Simulation summary

Compound  Symmetry  System  Method  Result  experimental value
Bi2TeSe2  C2/m  -  PBE+D3(BJ)  volume per atom 29.9 Å³ per atom  Bi2TeSe2 (R-3m): volume 29.43 Å³/atom (diffraction)
platinum ditelluride (PtTe$_{2}$)  -  bismuth substitutional on platinum (Bi$_\text{Pt}$) in a sheet, site fraction 1/12  PBEsol  EA 4.75 eV  -